DFT results

According to r2SCAN+D4, trigonal silicon carbide (P3m1) has a calculated band gap of 0.93 eV. As measured, SiC (6-layer polytype, P63mc) has a band gap of 3.02 eV (an indirect gap, less the exciton's binding energy, at 4.2 K, by photoluminescence).